AM05 gives a neutral rubidium vacancy (VRb) in Cs$_{3}$RbCu$_{2}$P$_{2}$ (space group Pm) (supercell size: 32 atoms) (remark: doubtful: the moment doesn't fit the electron count, so bands are partly filled on this k-mesh) a computed largest E$_{g}$ near the Fermi energy of 1.044 eV and a computed occupied-unoccupied gap of 0.000 eV. r2SCAN+D3(BJ) predicts that neutral magnesium on the zinc site (MgZn) (site 3 of 5) in MgZn$_{5}$S$_{5}$Se (space group Cm) (supercell size: 36 atoms) has a computed largest E$_{g}$ near the Fermi energy of 2.629 eV and a computed occupied-unoccupied gap of 2.629 eV. CAM-B3LYP predicts that Cu2HgSiSe4 (space group Pmn21) has a computed largest E$_{g}$ near the Fermi energy of 3.605 eV and a computed occupied-unoccupied gap of 3.605 eV. WC gives a neutral P vacancy in Al2PAs (space group P-4m2) (32-atom cell) (remark: doubtful: the cell's symmetry or starting geometry may have kept it from a lower structure) a computed largest E$_{g}$ near the Fermi energy of 1.014 eV and a computed occupied-unoccupied gap of 0.000 eV. hybrid DFT (HSE06) predicts that Zr substituting for Cu (site 1 of 2) in Cu2ZnSnS4 (space group I-4) (1 in 8) has a computed largest E$_{g}$ near the Fermi energy of 0.789 eV and a computed occupied-unoccupied gap of 0.000 eV. DFT-PBEsol predicts that a titanium dopant on an yttrium site (TiY) in y-Y$_{2}$Si$_{2}$O$_{7}$ (1/8 substitution) (remark: doubtful) has a computed largest E$_{g}$ near the Fermi energy of 3.374 eV. DD-RSH-CAM gives Mg3VO4 (space group Pm-3m) a computed largest E$_{g}$ near the Fermi energy of 4.079 eV, a computed occupied-unoccupied gap of 4.079 eV and a largest single-site spin moment (m$_{max}$) of 2.675 μB. hybrid DFT (HSE06) gives ordered CdS$_{0.5}$Se$_{0.5}$ (space group I4$_{1}$/amd) a computed largest E$_{g}$ near the Fermi energy of 0.656 eV and a computed occupied-unoccupied gap of 0.656 eV. hybrid DFT (HSE06) predicts that an antimony dopant on a selenium site (SbSe) (site 2 of 2) in Pb$_{7}$S$_{3}$Se$_{2}$Te$_{2}$ (space group P1) (1/4 substitution) has a computed largest E$_{g}$ near the Fermi energy of 0.547 eV and a computed occupied-unoccupied gap of 0.000 eV. HSE06+D3(BJ) predicts that S (space group P3221) has a computed largest E$_{g}$ near the Fermi energy of 3.134 eV and a computed occupied-unoccupied gap of 3.134 eV. Measurements on S (Fddd) find a band gap of 2.5 eV. hybrid DFT (HSE06) gives a lanthanum dopant on a strontium site (LaSr) in LiSr$_{4}$B$_{3}$N$_{6}$ (space group Im$\bar{3}$m) (1/16 substitution) a computed largest E$_{g}$ near the Fermi energy of 3.136 eV and a computed occupied-unoccupied gap of 0.000 eV. r2SCAN+D3(BJ) gives a bromine dopant on a selenium site (BrSe) (site 5 of 5) in Hf$_{4}$S$_{2}$Se$_{5}$Te (space group Pm) (1/10 substitution) a computed largest E$_{g}$ near the Fermi energy of 0.327 eV and a computed occupied-unoccupied gap of 0.000 eV. hybrid DFT (HSE06) gives SrLa$_{2}$SnO$_{6}$ (space group R$\bar{3}$) a computed largest E$_{g}$ near the Fermi energy of 5.346 eV and a computed occupied-unoccupied gap of 5.346 eV. hybrid DFT (HSE06) gives BaZrAs$_{2}$O$_{8}$ (space group P$\bar{3}$) a computed largest E$_{g}$ near the Fermi energy of 5.961 eV and a computed occupied-unoccupied gap of 5.961 eV. mBEEF gives a calcium dopant on a lanthanum site (Ca$_{La}$) in tetragonal LaVO$_{4}$ (1/6 substitution) a computed largest E$_{g}$ near the Fermi energy of 3.440 eV and a computed occupied-unoccupied gap of 0.000 eV. When LaVO4 (P21/c) is measured, the optical gap is 3.4 eV (roughly, from a Tauc plot that assumes an indirect gap, at room temperature, by diffuse reflectance, on a polycrystal). hybrid DFT (HSE06) gives Sr substituting for Ba in BaCuSi2P3 (space group P21/m) (1 in 6) a computed largest E$_{g}$ near the Fermi energy of 1.144 eV and a computed occupied-unoccupied gap of 1.144 eV. DFT-PBEsol predicts that a tin dopant on an aluminum site (SnAl) (site 3 of 4) in Ga$_{2}$Al$_{4}$P$_{5}$As (space group Cm) (1/12 substitution) has a computed largest E$_{g}$ near the Fermi energy of 1.317 eV and a computed occupied-unoccupied gap of 0.000 eV. HSE06+D3(BJ) gives HfTi$_{2}$SnS$_{8}$ (space group P3m1) a computed largest E$_{g}$ near the Fermi energy of 1.117 eV and a computed occupied-unoccupied gap of 1.117 eV. AM05 gives a barium dopant on a strontium site (BaSr) (8-fold site) in Sr$_{2}$B$_{2}$S$_{5}$ (space group P1) (1/8 substitution) a computed largest E$_{g}$ near the Fermi energy of 2.642 eV and a computed occupied-unoccupied gap of 2.642 eV. hybrid DFT (HSE06) gives a neutral strontium vacancy (VSr) in Na$_{2}$SrO$_{2}$ (space group P$\bar{3}$m1) (supercell size: 45 atoms) a computed largest E$_{g}$ near the Fermi energy of 3.596 eV, a computed occupied-unoccupied gap of 0.146 eV, a net spin magnetic moment per cell of 2 μB and a largest single-site spin moment (m$_{max}$) of 0.323 μB. DFT (r2SCAN) gives neutral sulfur on the lead site (SPb) (next to 6 Se) in Pb$_{6}$SSe$_{4}$Te (space group P1) (supercell size: 36 atoms) a computed largest E$_{g}$ near the Fermi energy of 0.450 eV and a computed occupied-unoccupied gap of 0.061 eV. AM05 gives O substituting for N (site 1 of 3) in Mg2TiSiN4 (space group Pmn21) (1 in 16) a computed largest E$_{g}$ near the Fermi energy of 2.471 eV and a computed occupied-unoccupied gap of 0.000 eV. hybrid DFT (HSE06) predicts that an iron dopant on a cadmium site (FeCd) in chalcopyrite CdSnAs$_{2}$ (1/8 substitution) has a computed largest E$_{g}$ near the Fermi energy of 0.282 eV, a computed occupied-unoccupied gap of 0.282 eV, a net spin magnetic moment per cell of 4 μB and a largest single-site spin moment (m$_{max}$) of 3.561 μB. Measurements on undoped CdSnAs2 (chalcopyrite, I-42d) find a band gap of 0.26 eV. DD-PBE0 gives Bi$_{2}$Ge$_{3}$O$_{9}$ (space group P6$_{3}$/m) a computed largest E$_{g}$ near the Fermi energy of 5.655 eV and a computed occupied-unoccupied gap of 5.655 eV. hybrid DFT (HSE06) gives a cobalt dopant on a nickel site (CoNi) in α-K$_{3}$NiO$_{2}$ (1/4 substitution) a computed largest E$_{g}$ near the Fermi energy of 2.643 eV, a computed occupied-unoccupied gap of 2.643 eV, a net spin magnetic moment per cell of 5 μB and a largest single-site spin moment (m$_{max}$) of 1.867 μB. r2SCAN+D3(BJ) predicts that Pb substituting for Bi in a sheet of AlBiSe (1 in 12) has a computed largest E$_{g}$ near the Fermi energy of 0.638 eV and a computed occupied-unoccupied gap of 0.000 eV. revPBE0 predicts that a cesium dopant on a potassium site (CsK) in K$_{2}$B$_{2}$ZrO$_{6}$ (space group R$\bar{3}$m) (1/8 substitution) has a computed largest E$_{g}$ near the Fermi energy of 6.140 eV and a computed occupied-unoccupied gap of 6.140 eV. DFT (r2SCAN) predicts that LuNbN$_{2}$ (space group P6$_{3}$/mmc) has a computed largest E$_{g}$ near the Fermi energy of 0.299 eV and a computed occupied-unoccupied gap of 0.299 eV. hybrid DFT (HSE06) gives a magnesium dopant on a cadmium site (MgCd) in chalcopyrite CdGeAs$_{2}$ (1/8 substitution) a computed largest E$_{g}$ near the Fermi energy of 0.587 eV and a computed occupied-unoccupied gap of 0.587 eV. Experimentally, undoped CdGeAs2 (I-42d) has a band gap of 0.53 eV. hybrid DFT (HSE06) predicts that Pb substituting for Cu in CuBS2 (space group I-42d) (25% Pb) has a computed largest E$_{g}$ near the Fermi energy of 1.058 eV and a computed occupied-unoccupied gap of 0.000 eV. In experiments on undoped CuBS2 (I-42d), the band gap is 3.61 eV (powder, UV-Vis diffuse reflectance). DD-r2SCANH gives a neutral In vacancy (next to 3 As and 1 P) in In2Ga2PAs3 (space group Pm) (32-atom cell) a computed largest E$_{g}$ near the Fermi energy of 0.513 eV and a computed occupied-unoccupied gap of 0.000 eV. hybrid DFT (HSE06) predicts that stannite Cu2CdGeSe4 (space group I-42m) (remark: doubtful) has a computed largest E$_{g}$ near the Fermi energy of 0.925 eV. When it is measured, the band gap is 1.29 eV (α, stannite type).